First-principles data

SevenNet-0 (machine-learned potential) gives B2 MnRh an atomic volume of 14.1 A^3/atom. Experiment gives it a volume of 14.20 Å³/atom (diffraction).

r2SCAN gives the (11-20) face of CoNiCu (P3m1) (4.9-Å-thick slab) a net spin moment of 0.88 μ_B/atom.

r2SCAN gives MgFe2O4 (Fd-3m) (remark: not the ground state; doubtful: it includes the strain energy of another functional's geometry) a heat of formation of -2.02 eV atom⁻¹. Experimentally, MgFe2O4 (Fd-3m) has a formation enthalpy of -349.9 kcal/mol (298 K).

PBEsol predicts that a (100) film of CoCuAl (about 7 Å thick, with Sn for the outermost Al) has a near-Fermi-level density of states (DOS, window half-width ≈ 0.2 eV) of 0.915 states/eV per atom, a spin polarisation near the Fermi level of -19.18 % and a maximum local spin moment of 1.321 μ_B.

PBE gives the (001) face of PtCu2Al2 (C2/m) (4.5-Å-thick slab) a nearest-neighbor distance averaged over all atoms of 2.507 angstrom, a z_max − z_min of the slab's atomic positions of 3.012 angstrom and a minimum distance between any two atoms of 2.479 angstrom.

PBE gives the (110) face of Ta2ReRu (Fm-3m) (9.0-Å-thick slab) a surface energy per unit area of 2.56 J m⁻².

r2SCAN predicts that the (11-20) surface of PbZnS2 (R3m) (5.8 Å film) has a nearest-neighbor distance averaged over all atoms of 2.396 angstrom, a z_max − z_min of the slab's atomic positions of 4.259 angstrom and a minimum distance between any two atoms of 2.247 angstrom.

PBEsol predicts that LiCu2Cd (P63/mmc) has a near-Fermi-level density of states (DOS, window half-width ≈ 0.2 eV) of 0.306 states/eV per atom.

PW91 predicts that AuAg9In2 (Cmmm) has a calculated electronic band gap of 0.00 eV.

HSE06 gives a sheet of HfSTe (remark: doubtful) a CBM depth below vacuum of 4.49 eV.

PBE+D3(BJ) gives iodine replacing tellurium (I_Te) (site 1 of 6) in TiPd4Te6Se4 (P3m1) (x_I = 5.56%) a near-Fermi-level density of states (DOS, window half-width ≈ 0.4 eV) of 0.514 states/eV per atom.

PBE gives a neutral yttrium-on-scandium antisite (Y_Sc) in YScIn2N4 (P4/mmm) (supercell size: 32 atoms, reference: pure elements) (remark: doubtful: it includes the strain energy of another functional's geometry) a formation energy E_f of 0.42 eV.

GFN1-xTB (tight binding) predicts that a sheet of ZrSe2 has a harmonic mean of the directional hole effective masses of 0.396 mₑ.

PBEsol predicts that the (11-20) face of AgScS2 (R3m) (7.5-Å-thick slab) (remark: doubtful: it includes the strain energy of another functional's geometry) has a surface energy per unit area of 0.56 J m⁻².

PBE predicts that Sb substituting for V in VNbCN (R3m) (25% Sb) has a lattice parameter along the a axis of 3.107 angstrom, a c lattice constant of 15.46 angstrom, a ⟨d_NN⟩ (dopant site, 6-fold coordination) of 2.221 angstrom and a lattice volume change on a per-atom basis of 7.018 %.

PET-MAD-S 1.6 (machine-learned potential) predicts that Ti2Te2P (R-3m) (remark: doubtful: it includes the strain energy of another functional's geometry) has a heat of formation of -1.02 eV atom⁻¹.

LDA predicts that the (0001) face of β-Si3N4 (7.3-Å-thick slab) has a CBM depth below vacuum of 4.23 eV. When Si3N4 (amorphous) is measured, the electron affinity is 2.1 eV.

LDA+U gives the (0001) face of A-type Gd2O3 (11.7-Å-thick slab) a maximum local spin moment of 6.862 μ_B.

PBE gives 2H-GaP a lattice parameter along the a axis of 3.880 angstrom, a c lattice constant of 6.393 angstrom, a ρ_calc of 4.013 g/cm³, a nearest-neighbor distance averaged over all atoms of 2.380 angstrom and a mean interatomic distance between gallium and its 4 nearest neighbouring atoms of 2.383 angstrom. In experiments on GaP (P63mc), a = 3.839, c = 6.34 Å (nanostructure, powder X-ray diffraction). In experiments on GaP (zincblende, F-43m), the density is 4.13 g/cm³ (300 K).

PBEsol predicts that the (100) face of ordered Ta0.5Nb0.5As0.5P0.5 (Imm2) (10.1-Å-thick slab) has a surface energy per unit area of 2.67 J m⁻².

PBE gives CuInO2 (P3m1) a calculated electronic band gap of 0.00 eV.

SevenNet-0 (machine-learned potential) predicts that the (11-20) surface of NbMoCN (P3m1) (8.8 Å film) has a surface energy per unit area of 1.56 J m⁻².

r2SCAN+D3(BJ) gives a sheet of Sb4S3Se3 (P2/m) (1 layer) a cleavage energy of 0.29 J m⁻².

PBEsol gives the (11-20) face of Ga2NAs (R3m) (7.1-Å-thick slab) a CBM depth below vacuum of 4.41 eV.